Simulation summary

Crystal & Space group & Case & Method & Remark & Result & expt. \\
\hline
germanium(II) sulfide & - & atomically thin sheet & DFT-PBEsol & doubtful & lattice constant b 4.028 Å & - \\
Hf2SSe3 & - & sheet & DFT-PBE & doubtful & lattice constant b 12.95 Å & - \\
aurous bromide & - & atomically thin sheet & DFT-PBEsol & - & lattice constant b 5.880 Å; height between the outermost atoms 4.047 Å & - \\
α-NaOH & Cmcm & -4.5% uniaxial strain along [010] & DFT-PBE & doubtful & lattice constant b 10.95 Å & NaOH (Cmcm): b = 11.378 Å (294 K, X-ray diffraction, on the paper's own axes) \\
tin(II) oxide & - & atomically thin sheet & DFT-PBEsol & doubtful & lattice constant b 3.755 Å & - \\
AlB3N4 & Pmm2 & - & PBE+D3(BJ) & doubtful & lattice constant b 6.383 Å & - \\
VNb2TaO8 & P2/m & +2% axial strain in the [100] direction & DFT-PBE & doubtful & lattice constant b 2.948 Å; shortest distance from V to its first shell of neighbours 1.983 Å; longest distance from V to its first shell of neighbours 2.011 Å & - \\
Mg4HgTe5 & Imm2 & - & DFT-PBE & doubtful & lattice constant b 23.10 Å & - \\